Calculated properties

Crystal, Symmetry, Functional, Electrical resistivity at 300 K [μΩ·cm], measured
Ti₃BeB₅, #189, PBEsol, 7.5, -
VCrAlB₂, #63, PBEsol, 26.9, -
LuNi₂Cu₂Al, #65, r2SCAN, 10.2, -
MgCu2-type PrNi₂, -, r2SCAN, 22.6, -
Zr2NbBeB5, P3m1, r2SCAN, 11.0, -
Sc₃Ti₄Ge₂N₁₀, #164, PBEsol, 35.2, -
Mg₂PbN, #166, r2SCAN, 27.1, -
MgAlB₄, #191, r2SCAN, 3.8, -
Dy2Ni2Sn, P4/mbm, r2SCAN, 27.6, -
ScHfZrN₃, #44, PBEsol, 10.9, -
MgHf₅N₆, #12, r2SCAN, 21.9, -
Cs₂Cl, #164, PBEsol, 17.6, -
Ti₂V₃C₅, #166, r2SCAN, 68.3, -
RuOs, Pmma, r2SCAN, 7.5, -
CaMgZn4Al4Ge4, P3m1, r2SCAN, 21.7, -
HfZr5C6, C2/m, r2SCAN, 17.4, -
CaPt₂AuB, #99, r2SCAN, 7.6, -
Heusler ScPd2Sn, Fm-3m, r2SCAN, 47.5, "resistivity = 86.38 μΩ cm (polycrystal, 300 K, ac van der Pauw four-probe)"
Ti₅Si₃C, #193, r2SCAN, 60.2, -
LiCa2C12As, P-3m1, PBEsol, 7.0, -
CaScAu₂, #225, r2SCAN, 17.2, -
Na2BaO, P4/nmm, r2SCAN, 10.1, -
Ta₂V₃Al, #194, r2SCAN, 117.5, -
MgCu₂Ge, #63, PBEsol, 11.1, -
DyMg₂Rh₃, #139, r2SCAN, 8.9, -
Li₂HfPt₂Ag, #123, r2SCAN, 8.8, -
Tb₂MgGe₂, #127, r2SCAN, 38.8, -
La₆Ir₃O, #36, r2SCAN, 238.8, -
LiNi3B2, P6222, r2SCAN, 20.6, -
Zr₂NiAs₂, #194, r2SCAN, 41.3, -
PtBe₄Al, #216, r2SCAN, 16.3, -
CaZn₂Al₂Ge₂, #187, r2SCAN, 21.9, -